r2SCAN+rVV10 gives ZrIBr in P3̄m1, no. 164 a volume of 27.8 Å³ per atom.

r2SCAN+rVV10 predicts that Li₃YI₆ (lithium yttrium iodide) in R3̄, no. 148 has a volume of 32.6 Å³ per atom.

GGA-PBEsol gives Ir₂KGe₂ in I4/mmm, no. 139 a volume of 19.1 Å³ per atom.

r²SCAN predicts that PbInNa in P4/nmm, no. 129 has a volume of 30.0 Å³ per atom.

Experiment gives TlSbO3 (P6322) a volume of 17.40 Å³/atom (diffraction). r2SCAN+rVV10 predicts that TlSbO₃ in Fd3̄m, no. 227 has a volume of 14.8 Å³ per atom.

GGA-PBE predicts that CeLi₂Si₂ in I4/mmm, no. 139 has a volume of 18.7 Å³ per atom.

r2SCAN+rVV10 predicts that La₂CsI₅ in P4/mbm, no. 127 has a volume of 41.3 Å³ per atom.

GGA-PBE gives TmNi3IrB4 in Pmn21 a volume of 10.4 Å³ per atom.

r²SCAN gives OsBa₂H₆ in Fm3̄m, no. 225 a volume of 14.5 Å³ per atom.

Experiment gives Na3WN3 (Cc) a volume of 15.37 Å³/atom (293 K, diffraction). r²SCAN gives Na3WN3 in Pc a volume of 15.5 Å³ per atom.

Experiment gives Li5AlO4 (Pmmn) a volume of 9.36 Å³/atom (diffraction). r²SCAN gives Li₅AlO₄ (pentalithium aluminate) in P4̄m2, no. 115 a volume of 9.2 Å³ per atom.

Measurements on BaCO3 (Pnma) find a volume of 15.19 Å³/atom (diffraction). r²SCAN gives BaCO₃ (barium carbonate) in P6₃mc, no. 186 a volume of 15.1 Å³ per atom.

r2SCAN+U gives LiFeF4 in I-4 a volume of 24.2 Å³ per atom.

GGA-PBE gives Ni₃S₈ in R3̄, no. 148 a volume of 16.1 Å³ per atom.

r²SCAN predicts that PtNb₂C in P6₃/mmc, no. 194 has a volume of 14.3 Å³ per atom.

r2SCAN+rVV10 predicts that Cs2AgWCl6 in Fm-3m has a volume of 27.2 Å³ per atom.

r²SCAN gives CuFrF₃ in C2/c, no. 15 a volume of 17.9 Å³ per atom.

r²SCAN gives TlCsO₂ in P6₃/mmc, no. 194 a volume of 18.4 Å³ per atom.

r2SCAN+U gives BeCr12GeO21 in P-1 a volume of 9.6 Å³ per atom.

r²SCAN predicts that YCu4Au in F-43m has a volume of 14.7 Å³ per atom.

r²SCAN predicts that CoFe₃Lu₂ in R3̄m, no. 166 has a volume of 15.4 Å³ per atom.

r2SCAN+U predicts that Fe₂Tl₇F₁₁ in Amm2, no. 38 has a volume of 18.5 Å³ per atom.

HSE predicts that BaCdC₂O₆ in R3̄c, no. 167 has a volume of 14.0 Å³ per atom.

r²SCAN gives BeVO2(AsO4) in P1 a volume of 16.4 Å³ per atom.

r²SCAN gives SnCdFr₂Po₄ in C2, no. 5 a volume of 48.0 Å³ per atom.

r²SCAN predicts that RbNdRu4P4 in C2/m has a volume of 18.6 Å³ per atom.

Experiment gives MgV2O6 (C2/m) a volume of 11.28 Å³/atom (diffraction). r²SCAN predicts that MgV2O6 in I4/mmm has a volume of 27.5 Å³ per atom.

r²SCAN gives Sn₄MnTc in I422, no. 97 a volume of 20.2 Å³ per atom.

r2SCAN+U gives KFeO3 in Fd-3m a volume of 12.4 Å³ per atom.

GGA-PBE predicts that Co₄Fe₃Nb in Im3̄m, no. 229 has a volume of 12.2 Å³ per atom.

r²SCAN gives LiNaO in C2/m, no. 12 a volume of 11.2 Å³ per atom.

r2SCAN+U gives ZnLiSbO₃ in P1̄, no. 2 a volume of 15.0 Å³ per atom.